alpha-BiI
functional: r2SCAN+rVV10, averaged at 300 K
average hole effective mass: 0.70 m_0

Tl2MnTcCl6 (C2/m)
functional: r2SCAN+rVV10, averaged at 300 K
average hole effective mass: 3.94 m_0

TlS (I4/mcm, tetragonal)
functional: PBE, averaged at 300 K
average hole effective mass: 0.69 m_0
experiment: hole mass = 0.11 m_e (tetragonal, density-of-states)

ZnWO2Cl4 (Cm)
functional: r2SCAN+D4, averaged at 300 K
average hole effective mass: 2.70 m_0

AlAsO4 (Cmmm, orthorhombic)
functional: r2SCAN, averaged at 300 K
average hole effective mass: 1.36 m_0

Ga3AsP2 (Imm2, orthorhombic)
functional: r2SCAN, averaged at 300 K
average hole effective mass: 0.389 m_0

LiCrS2 (I4_1/amd, tetragonal)
functional: r2SCAN, averaged at 300 K
average hole effective mass: 0.92 m_0

Zn2Al3Sb3Se2 (C2)
functional: a calculation of effective masses (r2SCAN on HSE06's structure, without spin-orbit coupling)
average hole effective mass: 0.64 m_0
DOS effective mass of electrons mde: 0.12 m_0
minimum directional electron effective mass: 0.12 m_0
effective electron mass mn* in the direction of largest mass: 0.13 m_0
vertical energy gap from the conduction band edge to the next band up: 1.94 eV
density of states effective mass of holes mdh: 1.65 m_0

CdI2-type GeI2
functional: r2SCAN, averaged at 300 K
average hole effective mass: 1.13 m_0

RbK2LuV2O8 (P-3m1, trigonal)
functional: r2SCAN, averaged at 300 K
average hole effective mass: 5.34 m_0

FeGa4As4Se (Cm, monoclinic)
functional: r2SCAN+rVV10, averaged at 300 K
average hole effective mass: 0.56 m_0

BI3 (P6_3/mmc, hexagonal)
functional: r2SCAN+D4, averaged at 300 K
average hole effective mass: 1.18 m_0

Hg3GeSeS4 (P1, triclinic)
functional: r2SCAN, averaged at 300 K
average hole effective mass: 0.97 m_0

TiSnO4 (Cmmm, orthorhombic)
functional: r2SCAN, averaged at 300 K
average hole effective mass: 1.716 m_0

NbO2I (Pnma, orthorhombic)
functional: r2SCAN+rVV10, averaged at 300 K
average hole effective mass: 0.94 m_0

Al4CO4 (Cmc21)
functional: a calculation of effective masses (r2SCAN on HSE06's structure, without spin-orbit coupling)
average hole effective mass: 9.24 m_0
DOS effective mass of electrons mde: 0.40 m_0
minimum directional electron effective mass: 0.40 m_0
effective electron mass mn* in the direction of largest mass: 0.41 m_0
vertical energy gap from the conduction band edge to the next band up: 1.82 eV
density of states effective mass of holes mdh: 19.73 m_0

AgNO3·H2O (C2)
functional: r2SCAN, averaged at 300 K
average hole effective mass: 3.11 m_0

Ra2AcTaO6 (R3, rhombohedral)
functional: a calculation of effective masses (r2SCAN on HSE06's structure, without spin-orbit coupling)
average hole effective mass: 3.85 m_0
DOS effective mass of electrons mde: 0.38 m_0
minimum directional electron effective mass: 0.33 m_0
effective electron mass mn* in the direction of largest mass: 0.42 m_0
vertical energy gap from the conduction band edge to the next band up: 1.00 eV
density of states effective mass of holes mdh: 11.33 m_0

Ca3N2H4 (R-3m, rhombohedral)
functional: r2SCAN+rVV10, averaged at 300 K
average hole effective mass: 1.10 m_0

montroydite (HgO) (Pnma)
functional: r2SCAN, averaged at 300 K
average hole effective mass: 1.37 m_0

Li5CdO3 (P2_1/m, monoclinic)
functional: a calculation of effective masses (r2SCAN on HSE06's structure, without spin-orbit coupling)
average hole effective mass: 1.02 m_0
DOS effective mass of electrons mde: 1.31 m_0
minimum directional electron effective mass: 0.56 m_0
vertical energy gap from the conduction band edge to the next band up: 0.96 eV
density of states effective mass of holes mdh: 5.34 m_0
smallest principal effective mass of holes: 0.35 m_0

LaCdAsI2 (R3m, rhombohedral)
functional: r2SCAN+rVV10, averaged at 300 K
average hole effective mass: 2.42 m_0

Zn2Sb3Br (C2/c, monoclinic)
functional: a calculation of effective masses (r2SCAN on HSE06's structure, without spin-orbit coupling)
average hole effective mass: 0.76 m_0
DOS effective mass of electrons mde: 0.43 m_0
minimum directional electron effective mass: 0.18 m_0
effective electron mass mn* in the direction of largest mass: 0.38 m_0
vertical energy gap from the conduction band edge to the next band up: 0.95 eV
density of states effective mass of holes mdh: 1.53 m_0

Si12O23 (C2, monoclinic)
functional: r2SCAN, averaged at 300 K
average hole effective mass: 0.95 m_0

CaZn2O3 (Pmn2_1, orthorhombic)
functional: r2SCAN, averaged at 300 K
average hole effective mass: 2.757 m_0

NbO2Br (P2_1/m, monoclinic)
functional: a calculation of effective masses (r2SCAN on HSE06+D3's structure, without spin-orbit coupling)
average hole effective mass: 1.95 m_0
DOS effective mass of electrons mde: 1.01 m_0
minimum directional electron effective mass: 0.43 m_0
effective electron mass mn* in the direction of largest mass: 6.03 m_0
vertical energy gap from the conduction band edge to the next band up: 0.20 eV
density of states effective mass of holes mdh: 3.42 m_0

CsHgCl3 (P3221)
functional: r2SCAN+rVV10, averaged at 300 K
average hole effective mass: 0.94 m_0

BaAu2GeSe4 (I222, orthorhombic)
functional: PBE, averaged at 300 K
average hole effective mass: 0.57 m_0

GaSeI (P3m1)
functional: r2SCAN+D4, averaged at 300 K
average hole effective mass: 1.47 m_0

Sr2PbO4-type Cd2SnO4
functional: a calculation of effective masses (r2SCAN on HSE06's structure, without spin-orbit coupling)
average hole effective mass: 2.98 m_0
DOS effective mass of electrons mde: 0.18 m_0
minimum directional electron effective mass: 0.18 m_0
effective electron mass mn* in the direction of largest mass: 0.20 m_0
vertical energy gap from the conduction band edge to the next band up: 3.23 eV
density of states effective mass of holes mdh: 8.14 m_0
experiment: Cd2SnO4 (phase not stated): electron mass = 0.34 m_e (film, 298 K, degenerate n-type, sputtered, method of four coefficients)

HfSe3 (P2_1/m, monoclinic)
functional: a calculation of effective masses (r2SCAN on HSE06+D3's structure, without spin-orbit coupling)
average hole effective mass: 0.53 m_0
DOS effective mass of electrons mde: 1.57 m_0
minimum directional electron effective mass: 0.11 m_0
effective electron mass mn* in the direction of largest mass: 6.59 m_0
vertical energy gap from the conduction band edge to the next band up: 0.42 eV
density of states effective mass of holes mdh: 1.35 m_0
experiment: hole mass = 1.17 m_e (along a, nano-ARPES)

HgCdI4 (P-4m2, tetragonal)
functional: r2SCAN, averaged at 300 K
average hole effective mass: 1.21 m_0